| crystal | symmetry | system | measured | theory | remark | result |
|---|---|---|---|---|---|---|
| Pb2SSe | #166 | (11-20) surface plane, 8.5 Å film | - | DFT (PBE) | - | IP 4.47 eV |
| SnGe3O8 | #12 | - | - | DFT (PBEsol) | - | cell volume per atom 10.1 Å³/atom |
| LaLuO3 | #156 | (11-20) surface plane, 5.6 Å film | - | revPBE | doubtful: it includes the strain energy of another functional's geometry | surface energy 1.10 J/m2 |
| CoNiCu | Imm2 | (010) surface, 8.8 Å film | - | r2SCAN meta-GGA | - | mean density of states in a window of roughly ±0.2 eV centred on EF 0.795 states/eV per atom; spin polarisation of the electronic states near the Fermi level -66.34 %; maximum local spin moment 2.038 μB |
| WRuO4 | #65 | (010) surface plane, 13.7 Å film | - | r2SCAN meta-GGA | - | E_vac − EF 5.34 eV |
| SnSi3C4 | #215 | - | - | MACE-MPA-0+D3(BJ) (machine-learned potential) | - | isotropic shear modulus μ (Hill approximation) 114.9 GPa; aggregate Young's modulus Y (VRH) 285.5 GPa; highest zone-center phonon frequency of the computed cell 807.0 cm⁻¹; enthalpy of mixing ΔH_mix from the F-43m end members SiC and SnC 83.30 meV atom⁻¹; Poisson's ratio (Hill) 0.242; empirically predicted hardness HV 17.36 GPa |
| TiVO4 | #65 | neutral Va_{Ti} defect, 24-atom cell, from the pure elements | - | AM05 | doubtful: it includes the strain energy of another functional's geometry | formation energy 7.71 eV |
| Pd3P2S8 | #164 | 2D sheet, 1 layer | - | PBE+D3(BJ) | - | E_vac − E_CBM 4.57 eV |
| TiSiC2 | #156 | (11-20) surface plane, 4.9 Å film | - | DFT (PBE) | - | IP 4.22 eV |
| CdSnSeTe | #160 | (11-20) surface plane, 4.3 Å film | - | DFT (PBEsol) | - | surface energy 0.20 J/m2 |
| Pt2S2SeTe | #6 | neutral Te_{i} defect, 24-atom cell | - | PBE+D3(BJ) | - | maximum host-atom displacement 2.777 Å |
| VSe2 | #164 | 2D sheet, 2 layers | - | PBE+D3(BJ) | - | magnetic moment 0.14 μ_B/atom |
| GeSi3C3Sn | #160 | - | - | r2SCAN meta-GGA | doubtful: it includes the strain energy of another functional's geometry | ΔHf 0.29 eV per atom |
| CoCu4 | #12 | (100) surface plane, 11.0 Å film | - | MEAM (force field) | - | surface energy 1.44 J/m2 |
| PdPtGe2 | #31 | (100) surface plane, 3.6 Å film | - | DFT (PBE) | doubtful: it includes the strain energy of another functional's geometry | surface energy 0.71 J/m2 |
| In3AsP2 | #99 | (110) surface plane, 11.3 Å film | - | r2SCAN meta-GGA | - | density of states at the Fermi level 0.334 states/eV per atom |
| CdHgTe2 | #8 | - | - | SevenNet-0+D3(BJ) (machine-learned potential) | - | cell volume per atom 35.0 Å³/atom |
| WMoSe3Te | #156 | - | - | optB88-vdW | - | cell volume per atom 22.8 Å³/atom |
| HfZrCrN3 | #156 | neutral Va_{Cr} defect, 24-atom cell, from the pure elements | - | DFT (PBE) | - | formation energy 0.38 eV |
| Hf4AgCu | #12 | (100) surface plane, 5.7 Å film | - | PET-MAD-S 1.6 (machine-learned potential) | - | surface energy 2.81 J/m2 |
| HfTiSn2S8 | #12 | - | - | r2SCAN meta-GGA | doubtful | harmonic mean of the directional hole effective masses 0.397 m0 |
| delafossite AgAlO2 | R-3m | (11-20) surface, 7.2 Å film | bulk AgAlO2 (R-3m): optical gap = 3.6 eV (powder, diffuse reflectance) | HSE06@PBE | - | computed energy band gap 2.77 eV |
| PtPdTe4 | #14 | (001) surface plane, 9.9 Å film | - | DFT (PBEsol) | - | mean nearest-neighbour distance 2.684 Å; slab thickness between the outermost nuclei 8.366 Å; shortest interatomic distance 2.651 Å |
| CaCoAuAl9 | #187 | Ga_{Al} defect (10-fold site), 1 in 18 | - | DFT (PBE) | - | mean density of states in a window of roughly ±0.4 eV centred on EF 0.338 states/eV per atom |